Computed values

r2SCAN+rVV10 run on Y8Bi3AsTe4 (R-3m) finished: calculated band gap = 0.00 eV
DFT-HSE06 run on ZnCr2(SeO3)4 (Pc) finished: calculated band gap = 3.96 eV
DFT-HSE06 run on K2Li4SbAs (Pmm2) finished: calculated band gap = 1.30 eV
DFT-HSE06 run on C19H24N4O2 (P1) finished: calculated band gap = 4.86 eV
DFT-r2SCAN run on InTi4Se8 (F-43m) finished: calculated band gap = 0.09 eV
DFT-r2SCAN run on CaMg2Ga4 (C2/c) finished: calculated band gap = 0.00 eV
DFT-HSE06 run on Ba3WO5Br2 (Cmcm) finished: calculated band gap = 5.17 eV
GW (G0W0@r2SCAN) run on Sr3Ca3As4P2 (P-62m) finished: calculated band gap = 1.12 eV
r2SCAN+U run on Li4Ni3Cr3Te2O16 (Cm) finished: calculated band gap = 0.00 eV
DFT-HSE06 run on Ba6PS2I3 (C2/m) finished: calculated band gap = 0.00 eV
DFT-HSE06 run on double perovskite Ca2CrMoO6 finished: calculated band gap = 1.42 eV
DFT-HSE06 run on tristrontium diantimonide (Sr3Sb2) (P-3m1) finished: calculated band gap = 0.97 eV
DFT-HSE06 run on alpha-quartz-type GaAsO4 (P3121) finished: calculated band gap = 5.41 eV
DFT-HSE06 run on AcCdPO (P4/nmm) finished: calculated band gap = 2.00 eV
DFT-HSE06 run on RbNa2PuF6 (R3) finished: calculated band gap = 3.76 eV
DFT-HSE06 run on Ba2PaWO6 (Fm-3m) finished: calculated band gap = 1.49 eV
DFT-HSE06 run on Rb2CuVBr6 (P-3m1) finished: calculated band gap = 1.45 eV
DFT-r2SCAN run on LaAu4Al8Si (P4mm) finished: calculated band gap = 0.00 eV
r2SCAN+rVV10 run on TmSc2In3Te6 (C2/m) (remark: 4f levels left out) finished: calculated band gap = 0.00 eV
r2SCAN+rVV10 run on C2H14N2O16P4Sc2 (P2/c) finished: calculated band gap = 5.72 eV
DFT-HSE06 run on Sr3Mn2O6 (I4/mmm) finished: calculated band gap = 2.58 eV
DFT-r2SCAN run on ScCr2B6 (P6/mmm) finished: calculated band gap = 0.00 eV
DFT-HSE06 run on AlTa7N8 (Fm-3m) finished: calculated band gap = 0.00 eV
DFT-HSE06 run on rock-salt AgBr (Fm-3m) finished: calculated band gap = 2.03 eV; vs experiment: band gap = 2.81 eV
DFT-r2SCAN run on Sc2ZrPd4Ge4 (Immm) finished: calculated band gap = 0.00 eV
DFT-HSE06 run on SnTa3S6 (P63/mcm) finished: calculated band gap = 0.00 eV
DFT-HSE06 run on InTaTeO5(TeO3) (Pca21) finished: calculated band gap = 3.89 eV
DFT-HSE06 run on Ba2ZrSnO6 (Fm-3m) finished: calculated band gap = 5.85 eV; vs experiment: BaZr0.5Sn0.5O3 (alloy, Pm-3m): band gap = 4.2 eV (UV-vis diffuse reflectance at room temperature)
DFT-HSE06 run on GeNb2Se4 (P21/c) finished: calculated band gap = 0.22 eV
DFT-HSE06 run on Cs3Y2Br9 (R-3c) finished: calculated band gap = 5.09 eV
DFT-HSE06 run on ordered KI0.5Br0.5 (R-3m) finished: calculated band gap = 4.92 eV
r2SCAN+U run on KAcCoO4 (P21/m) finished: calculated band gap = 1.92 eV